In experiments on unstrained Ag3AsS3 (C2/c), the volume is 21.53 Å³/atom (diffraction).
Task: estimate the LDA result for Ag3AsS3 (space group C2/c) (-3% uniaxial strain along [001]).
Answer: V/N 19.6 Å^3/atom

In experiments on GeN2Zn (Pna21), the volume is 11.40 Å³/atom (diffraction).
Task: estimate the PET-OMAD-S+D3(BJ) (machine-learned potential) result for GeN2Zn (space group R3m).
Answer: V/N 11.3 Å^3/atom

Task: estimate the MACE-MPA-0 (machine-learned potential) result for GaTa (space group Cmmm) (uniaxial strain ε = +1.5% along [010]).
Answer: V/N 16.8 Å^3/atom

Q: What does rigid-ion Morse (force field) give for BaSrTi2O6 (space group P4/mmm)?
A: The V/N is 12.4 Å^3/atom.

When LiZn (Fd-3m) is measured, the volume is 15.14 Å³/atom (diffraction).
Q: What does GGA-PBE give for LiZn (space group Pm-3m)?
A: The V/N is 14.7 Å^3/atom.

Task: estimate the GGA-PBE result for AlAuN2 (space group R3m).
Answer: V/N 12.7 Å^3/atom

Q: What does PET-OMat-S (machine-learned potential) give for ordered Zr1.5Ti1.5Hg (space group R32) (ε_biax = -1% in the (10-10) plane)?
A: The V/N is 19.6 Å^3/atom.

Q: What does GGA-PBEsol give for O6Sr2TaTi (space group P4/mmm)?
A: The V/N is 12.5 Å^3/atom.

Q: What does GGA-PBEsol give for Au4In7Sb (space group Amm2)?
A: The V/N is 23.7 Å^3/atom.

Task: estimate the GFN1-xTB (tight binding) result for GeSi2 (space group C2/c) (ε_biax = -1.2% in the (001) plane).
Answer: V/N 22.4 Å^3/atom

Task: estimate the MACE-MPA-0 (machine-learned potential) result for Sc3In2N5 (space group Immm).
Answer: V/N 12.1 Å^3/atom

Task: estimate the GGA-PBEsol result for C2Hf3N2Zr (space group Pm) (uniaxial strain ε = +0.5% along [001]).
Answer: V/N 11.9 Å^3/atom

Task: estimate the GGA-PBEsol result for Sr2LaNbO6 (space group Pmm2) (-3% biaxial strain in the (001) plane).
Answer: V/N 16.7 Å^3/atom

Q: What does r²SCAN give for Hf2TiVN4 (space group P4mm) (-1.2% uniaxial strain along [100])?
A: The V/N is 10.5 Å^3/atom.

Q: What does GGA-PBE give for AgInSTe (space group P1) (P1 order with 58% unlike pairs)?
A: The V/N is 29.8 Å^3/atom.

Q: What does PBE+D3(BJ) give for PtS2Se2Zr (space group C2/m) (ε_biax = -1% in the (100) plane)?
A: The V/N is 20.7 Å^3/atom.

Q: What does LDA give for MoSe3TeW (space group P3m1) (uniaxial strain ε = -1.5% along [1-100])?
A: The V/N is 20.2 Å^3/atom.

Q: What does CHGNet 0.3.0+D3(BJ) (machine-learned potential) give for I4Zr (space group P-43m) (ε_biax = +2% in the (001) plane)?
A: The V/N is 45.6 Å^3/atom.

Task: estimate the GGA-PBE result for InN3Sc2 (space group P-3m1).
Answer: V/N 12.0 Å^3/atom

Task: estimate the PET-OMAD-S (machine-learned potential) result for CdP2Sn (space group R3m).
Answer: V/N 25.2 Å^3/atom

Q: What does GGA-PBE give for AlMg2NbS6 (space group R3)?
A: The V/N is 20.4 Å^3/atom.

Q: What does GFN1-xTB (tight binding) give for Ag5FCl4 (space group I4/mmm) (+1% biaxial strain in the (100) plane)?
A: The V/N is 22.1 Å^3/atom.

As measured, LaNbO4 (C2/c) has a volume of 13.85 Å³/atom (diffraction).
Q: What does MACE-MPA-0 (machine-learned potential) give for LaNbO4 (space group P2/c)?
A: The V/N is 14.1 Å^3/atom.

As measured, NiSi2 (Fm-3m) has a volume of 13.17 Å³/atom (diffraction).
Task: estimate the GGA-PBE result for fluorite-type NiSi2.
Answer: V/N 13.5 Å^3/atom

Q: What does GGA-PBEsol give for Ba2O6SnTi (space group P4/mmm)?
A: The V/N is 13.3 Å^3/atom.

Experimentally, unstrained PtSe2 (P-3m1) has a volume of 20.18 Å³/atom (diffraction).
Q: What does vdW-DF-C09 give for CdI2-type PtSe2 (ε_biax = -1.2% in the (0001) plane)?
A: The V/N is 20.5 Å^3/atom.

Q: What does MACE-MPA-0 (machine-learned potential) give for CdMgS4Zn2 (space group P3m1) (ε_biax = +1% in the (0001) plane)?
A: The V/N is 22.7 Å^3/atom.

Q: What does GGA-PBE give for La2NiO6Sn (space group P21/c) (ε_biax = +1.5% in the (001) plane)?
A: The V/N is 13.5 Å^3/atom.

In the lab, MgO3Si (R-3) shows a volume of 8.75 Å³/atom (diffraction).
Q: What does GGA-PBE give for akimotoite (MgO3Si) (space group R-3)?
A: The V/N is 9.0 Å^3/atom.

Experimentally, unstrained AlLaO3 (Pm-3m) has a volume of 11.08 Å³/atom (diffraction).
Task: estimate the PET-OMAD-S (machine-learned potential) result for cubic AlLaO3 (uniaxial strain ε = -3% along [111]).
Answer: V/N 10.7 Å^3/atom

Task: estimate the PET-OMat-S (machine-learned potential) result for Pb2Sn2TeSSe2 (space group P4/mmm).
Answer: V/N 29.6 Å^3/atom

Task: estimate the PET-OMat-S (machine-learned potential) result for MoN2Ti (space group P-6).
Answer: V/N 10.6 Å^3/atom